Ge$_2$P$_2$Te, 2D form, under an in-plane biaxial strain of -2.4%; PBEsol (remark: without LO-TO splitting); highest Γ-point phonon frequency: 385 cm^-1
cubic TaC; PBE; cell volume per atom: 11.2 Å^3/atom [expt.: volume 11.04 Å³/atom (diffraction)]
wurtzite AlSb (space group P6$_3$mc), +2.25% biaxial strain in (0001), no Poisson relaxation; LDA (remark: doubtful); relative permittivity ε$_r$ (electronic contribution, averaged over directions): 12.03 [expt.: unstrained AlSb (cubic, F-43m): electronic permittivity 10.24]
Ge3Si (space group P-6m2); r2SCAN (remark: without LO-TO splitting); highest Γ-point phonon frequency: 464 cm^-1